Simulation summary

SrCaIr3Rh [R-3m] (R-3m order with 75% unlike pairs) was studied in GGA-PBEsol, where its E_f equals -0.31 eV/atom.

Within GGA-PBEsol, monoclinic NbW2ZrC4 [C2/m] (remark: doubtful: the cells may differ in a second way, such as a distortion that only some of them made, so their differences needn't come from the stated change) is found to have an E_f of -0.38 eV/atom.

cubic GaNiMo6 [Pm-3] was studied in r²SCAN+rVV10, where its average DOS within approximately ±0.2 eV of the Fermi level equals 0.675 states/eV per atom.

Within SOGGA, monoclinic SnSe (tin selenide) [P2_1/m] (under uniaxial strain of -2% in the [100] direction) is found to have a computed smallest direct gap of 0.352 eV. When unstrained SnSe (orthorhombic, Pnma) is measured, the smallest direct gap is 1.2 eV (300 K).

Within GGA-PBEsol, HgMg5Se4Te2 [P3m1] is found to have a G_Hill of 13.07 GPa, a VRH-averaged elastic modulus E of 35.65 GPa, an elastic constant C11 of 62.72 GPa, an elastic constant C12 of 36.98 GPa and an elastic constant C13 of 32.00 GPa.

Within GGA-PBEsol, Nb2VAu2 [I4/mmm] (remark: without LO-TO splitting) is found to have a highest Γ-point phonon frequency of 274 cm⁻¹.

rhombohedral Ta5Ge2C3 [R-3m] was studied in GGA-PBEsol, where its average DOS within approximately ±0.2 eV of the Fermi level equals 0.424 states/eV per atom.

rhombohedral RbNCO [R3m] (constrained to the KNCO lattice) was studied in r²SCAN (remark: without LO-TO splitting), where its highest Γ-point phonon frequency equals 2260 cm⁻¹.

Within HISS, orthorhombic BiSc8SbTe6 [Fmm2] is found to have a computed band-gap energy of 0.00 eV.

Within PET-OMat-S (machine-learned potential), Ti2Ir6B [Fm-3m] is found to have a cell volume per atom of 14.0 Å^3/atom.

Within LDA, wurtzite indium nitride (under biaxial strain of +1.5% in the (0001) plane) is found to have a cell volume per atom of 15.5 Å^3/atom. Experiment gives unstrained InN (P63mc) a volume of 15.39 Å³/atom (diffraction).

Within r²SCAN+D3(BJ), monoclinic SeOCl2 [P2_1/m] is found to have a cell parameter a of 4.230 Å, a b-axis length of 10.58 Å, a unit-cell edge length c of 4.385 Å, a mass density of 2.812 g/cm³, an average nearest-neighbor distance ⟨dNN⟩ of 1.926 Å and a β (conventional cell) of 93.61 °.

Within mTASK, monoclinic Au5Cr [C2/m] is found to have an average DOS within approximately ±0.4 eV of the Fermi level of 0.286 states/eV per atom and a maximum local spin moment of 4.156 μ_B.

Within BLYP, Zr2W3TiC6 [P4mm] (remark: doubtful: it includes the strain energy of another functional's geometry) is found to have an E_f of -0.37 eV/atom.

trigonal Fe2MgSr3O9 [P-3m1] (under biaxial strain of -1.5% in the (0001) plane) was studied in LAK, where its hole effective mass mh* harmonically averaged over directions equals 1.227 m0 and its maximum local spin moment equals 2.588 μ_B.

Within rVV10, tetragonal NiCo2Ru2 [I4mm] (remark: doubtful: it includes the strain energy of another functional's geometry) is found to have an E_f of 0.19 eV/atom.